Calculated properties

Task: estimate the r²SCAN+rVV10 result for Tl3PmAc2Se6 (space group C2/m).
Answer: volume 32.5 Å3/atom

Task: estimate the r²SCAN+rVV10 result for Tl4GeCl6 (space group Cc).
Answer: volume 29.7 Å3/atom

Q: What does r2SCAN meta-GGA give for Ca2Ni4InGe3 (space group P-4m2)?
A: The volume is 16.9 Å3/atom.

Task: estimate the r2SCAN meta-GGA result for As3P (space group Cmcm).
Answer: volume 20.9 Å3/atom

Q: What does r2SCAN meta-GGA give for HfAu2Zn3 (space group P6/mmm)?
A: The volume is 16.6 Å3/atom.

Q: What does r2SCAN meta-GGA give for Hf5Fe4Ag (space group P4/mmm)?
A: The volume is 16.4 Å3/atom.

Q: What does r2SCAN meta-GGA give for YAlSn (space group Cmcm)?
A: The volume is 23.6 Å3/atom.

Task: estimate the r²SCAN+rVV10 result for Cu3(SeO3)2I2 (space group C2/m).
Answer: volume 18.6 Å3/atom

Q: What does r2SCAN meta-GGA give for Y2NiGa8 (space group P4/mmm)?
A: The volume is 17.9 Å3/atom.

Task: estimate the r2SCAN meta-GGA result for Mn2CoZn (space group P4mm).
Answer: volume 13.0 Å3/atom

Task: estimate the r2SCAN meta-GGA result for SrNiOsP2 (space group I-4m2).
Answer: volume 17.8 Å3/atom

Task: estimate the r2SCAN meta-GGA result for AuSc3O6 (space group P-1).
Answer: volume 11.5 Å3/atom

Q: What does r²SCAN+rVV10 give for C6H4INS2 (space group P212121)?
A: The volume is 14.1 Å3/atom.
Experimentally, C6H4INS2 (P212121) has a volume of 14.65 Å³/atom (295 K, diffraction).

Task: estimate the r2SCAN meta-GGA result for Gd2S3-type Y2O3.
Answer: volume 12.8 Å3/atom
As measured, Y2O3 (Ia-3) has a volume of 14.87 Å³/atom (diffraction).

Task: estimate the r2SCAN meta-GGA result for Ca4NiGa3 (space group Pmm2).
Answer: volume 25.1 Å3/atom

Task: estimate the r2SCAN meta-GGA result for Hf3Ru4Ga (space group Pmmm).
Answer: volume 16.0 Å3/atom

Q: What does r2SCAN meta-GGA give for Cr3Fe (space group Cmmm)?
A: The volume is 12.9 Å3/atom.

Q: What does r2SCAN meta-GGA give for Li2PdIn (space group F-43m)?
A: The volume is 16.1 Å3/atom.

Q: What does r2SCAN meta-GGA give for Ac2Au3Al4Sn (space group P-4m2)?
A: The volume is 22.4 Å3/atom.

Task: estimate the r²SCAN+rVV10 result for K3GaCl6 (space group Cmc21).
Answer: volume 31.3 Å3/atom

Task: estimate the r2SCAN meta-GGA result for Cu2Ga3 (space group C2/c).
Answer: volume 14.9 Å3/atom

Task: estimate the r2SCAN meta-GGA result for TiPd5Sb (space group P4/mmm).
Answer: volume 16.7 Å3/atom

Q: What does r2SCAN meta-GGA give for Hf4AuAlC2 (space group P-6m2)?
A: The volume is 16.4 Å3/atom.

Q: What does r2SCAN meta-GGA give for LiCePu2S4 (space group P2/m)?
A: The volume is 22.7 Å3/atom.